{"formula": "Ag2ZnCl4", "sg": "I-4", "xc": "PBEsol+D3(BJ)", "atomic volume [Å^3/atom]": 23}
{"formula": "rhombohedral Sn₃Ge₃Si₂", "sg": "R3m", "xc": "SOGGA11", "atomic volume [Å^3/atom]": 26}
{"formula": "Zr2TiNbGe2", "sg": "P-4m2", "xc": "DFT (PBEsol)", "atomic volume [Å^3/atom]": 18}
{"formula": "hexagonal KAgF₂", "sg": "P6₃/mmc", "case": "ε_biax = +3% in the (11-20) plane", "xc": "r2SCAN+D3(BJ)", "atomic volume [Å^3/atom]": 16}
{"formula": "tetragonal SrSc₂In₃", "sg": "P4/mmm", "xc": "PET-MAD-S 1.6 (machine-learned potential)", "atomic volume [Å^3/atom]": 25}
{"formula": "CdPbSTe", "sg": "Pmm2", "xc": "PET-OMAD-S (machine-learned potential)", "atomic volume [Å^3/atom]": 29}
{"formula": "cubic Fr₂TlInBr₆", "sg": "Fm-3m", "xc": "PBEsol+D3(BJ)-ATM+SOC", "atomic volume [Å^3/atom]": 36}
{"formula": "trigonal MgHg₅Se₄Te₂", "sg": "P3m1", "case": "ε_biax = -2% in the (0001) plane", "xc": "LC-ωPBE", "atomic volume [Å^3/atom]": 29}
{"formula": "cubic Ba₂HfTaO₆", "sg": "Fm-3m", "xc": "DFT (LDA)", "atomic volume [Å^3/atom]": 13}
{"formula": "trigonal Mg₂SeTe", "sg": "P3m1", "case": "ε_biax = -0.5% in the (0001) plane", "xc": "CHGNet 0.3.0 (machine-learned potential)", "atomic volume [Å^3/atom]": 30}
{"formula": "monoclinic In₆N₃S₂O", "sg": "C2/m", "xc": "HSE12s+SOC", "atomic volume [Å^3/atom]": 16}
{"formula": "tetragonal SnGe₄C", "sg": "I-4m2", "case": "pressure: 2 GPa", "xc": "DFT (PBEsol)", "atomic volume [Å^3/atom]": 20}
{"formula": "4H-silicon carbide", "case": "ε_biax = -1.2% in the (0001) plane", "xc": "PBEsol+D3(BJ)", "atomic volume [Å^3/atom]": 10, "expt.": "unstrained SiC (R3m): volume 10.35 Å³/atom (diffraction)"}
{"formula": "CaHfF6", "sg": "C2/m", "xc": "DFT (LDA)", "atomic volume [Å^3/atom]": 18}
{"formula": "tetragonal RhIrCu₄", "sg": "P4/mmm", "xc": "optB86b-vdW", "atomic volume [Å^3/atom]": 13}
{"formula": "rhombohedral KSr₄", "sg": "R-3m", "xc": "hybrid DFT (HSE06)", "atomic volume [Å^3/atom]": 60}
{"formula": "tetragonal TaMo₂Ga", "sg": "P4/mmm", "xc": "hybrid DFT (HSE06)", "atomic volume [Å^3/atom]": 16}
{"formula": "tetragonal Mg₂CdZnTe₄", "sg": "P-4m2", "case": "pressure: 6 GPa", "xc": "SevenNet-0 (machine-learned potential)", "atomic volume [Å^3/atom]": 30}
{"formula": "tetragonal FeCoNi₂", "sg": "P4/mmm", "case": "ε_biax = +1% in the (001) plane", "xc": "MACE-MPA-0 (machine-learned potential)", "atomic volume [Å^3/atom]": 11}
{"formula": "AlGa3C2O2", "sg": "Fmm2", "xc": "DFT (PBEsol)", "atomic volume [Å^3/atom]": 12}
{"formula": "monoclinic K₅H₃F₂", "sg": "C2/m", "xc": "DFT (PBEsol)", "atomic volume [Å^3/atom]": 20}
{"formula": "tetragonal YCuOSe", "sg": "P4/nmm", "case": "pressure: 5 GPa", "xc": "mBEEF", "atomic volume [Å^3/atom]": 16}
{"formula": "tetragonal Cu₂GaBS₄", "sg": "I-4", "xc": "PBEsol+D3(BJ)", "atomic volume [Å^3/atom]": 16}
{"formula": "tetragonal Al₄AsS₃", "sg": "I4/mmm", "case": "+1.2% uniaxial strain parallel to [001]", "xc": "HSEsol", "atomic volume [Å^3/atom]": 17}